Computed values

DFT (r2SCAN) predicts that H6 Li1 Mn1 Rb2 in P-3m1 has an E_form of -0.29 eV/atom.
r2SCAN+SOC gives a neutral sodium vacancy (site 1 of 2) in Na2 Sb1 Sc1 Te4 in P2/m (32-atom cell, chemical potentials of the pure elements) (remark: doubtful: it includes the strain energy of another functional's geometry) an energy of formation of 2.10 eV.
DFT (r2SCAN) gives substitutional lead on the antimony site in Ca1 Sb1 Sr1 in I4/mmm (substituted fraction x = 1/10) a cell parameter a of 4.889 Å, a lattice parameter c of 17.39 Å, an average distance from the impurity site to the 9 nearest atoms of 3.406 Å and a relative change in volume per atom of 0.156 %.
PET-OMat-S (machine-learned potential) gives Sn2 Sr1 Te3 in P-3m1 an atomic volume of 34.9 Å³ per atom.
r2SCAN+SOC predicts that TiRhSi in Pnma (remark: doubtful: it includes the strain energy of another functional's geometry) has an E_form of -1.03 eV/atom.
DFT (r2SCAN) gives the Co3 Fe4 Ni2 Pt1(110) surface in P4mm (4.0-Å-thick slab) (remark: doubtful) a WF of 4.75 eV.
hybrid DFT (HSE06) gives Te substituting for P (6-fold site) in CsRbAuP in Amm2 (1 in 8) a calculated maximum gap around the Fermi energy of 1.193 eV and a calculated HOMO-LUMO energy gap ΔE_HL of 0.000 eV.
v2-sregTM gives Mg2 Sc2 Zr1 in I4/mmm a D(E) averaged from about 0.2 eV below to about 0.2 eV above E_F of 0.884 states/eV per atom.
PBEsol0 predicts that delafossite AgInO2 has a calculated maximum gap around the Fermi energy of 2.251 eV and a calculated HOMO-LUMO energy gap ΔE_HL of 2.251 eV. When it is measured, the optical gap is 2.1 eV (from a Tauc plot, at an unstated temperature, by diffuse reflectance, on a powder).
DFT (PBEsol) predicts that a (110) film of PtPdCu2 (about 8 Å thick, with Ag for the outermost Cu) has a mean nearest-neighbor separation of 2.593 Å, a vertical distance between the top and bottom atoms of 7.451 Å and a distance from a substituent to the closest unsubstituted atom of the slab of 2.685 Å.
DFT (r2SCAN) predicts that a neutral Al-on-Ta antisite (site 2 of 2) in LaAlTa2O8 in Cm (24-atom cell) (remark: doubtful) has a total spin moment m_s of the cell of 2 μB and a maximum local spin moment of 1.152 μB.
r2SCAN+rVV10 gives substitutional iodine on the tellurium site in Si1 Ta1 Te1 in P4/nmm (substituted fraction x = 1/8) a cell parameter a of 3.514 Å, a lattice parameter c of 10.21 Å, an average distance from the impurity site to the 4 nearest atoms of 2.948 Å and a relative change in volume per atom of 0.481 %.
DFT (PBEsol) predicts that substitutional gallium on the aluminum site (12-fold site) in Ag2 Al2 Co1 in I4mm (substituted fraction x = 1/10) has a substitution energy E_sub of 0.26 eV.
DFT (r2SCAN) gives the Bi1 Co1 O3(100) surface in Pnma (10.9-Å-thick slab) an ionization potential (IP) of 5.10 eV.
DFT (PBEsol) gives the (11-20) surface of BeHgS2 in R3m (7.5 Å film) an electron affinity (EA) of 4.26 eV.
vdW-DF3-opt2 gives substitutional arsenic on the selenium site (site 2 of 3) in Mo1 Se3 Te1 Ti1 in P3m1 (substituted fraction x = 1/12) a substitution energy E_sub of 1.26 eV.
optB86b-vdW predicts that a sheet of S1 Se1 Te2 Zr2 in Pm (4-layer slab) has a calculated band gap of 0.00 eV.
BEEF-vdW predicts that a sheet of Mo3 Nb2 Se10 in Cm (2-layer slab) has a D(E) averaged from about 0.2 eV below to about 0.2 eV above E_F of 0.266 states/eV per atom.
PET-OMAD-S+D3(BJ) (machine-learned potential) predicts that the Be2 Cd1 Se3(010) surface in Fdd2 (5.8-Å-thick slab) has a γ_surf of 0.75 J m-2.
PBEsol+SOC predicts that Ag2 Si2 Tb1 in I4/mmm has a D(E) averaged from about 0.2 eV below to about 0.2 eV above E_F of 1.738 states/eV per atom, a maximum local spin moment of 5.641 μB and a magnitude of the largest atomic orbital magnetic moment of 1.742 μB.
r2SCAN+SOC predicts that the Ti4 W1(010) surface in P2_1/m (6.9-Å-thick slab) has a WF of 4.46 eV.
r2SCAN+D3(BJ) gives substitutional carbon on the nitrogen site in At1 N1 Th1 in P4/nmm (substituted fraction x = 1/8) a total spin moment m_s of the cell of 1 μB and a maximum local spin moment of 0.524 μB.
DFT (PBEsol) predicts that Ge substituting for Fe (next to 8 Fe) in Fe11Si5 in Pm-3m (1 in 22) has a substitution energy E_sub of 0.11 eV.
DFT (r2SCAN) gives a neutral Si vacancy (6-fold site) in Ni3Si4 in P-1 (35-atom cell) a mean radial displacement of the defect's first coordination shell (positive outward) of 0.070 Å and a greatest distance moved by any host atom of 0.175 Å.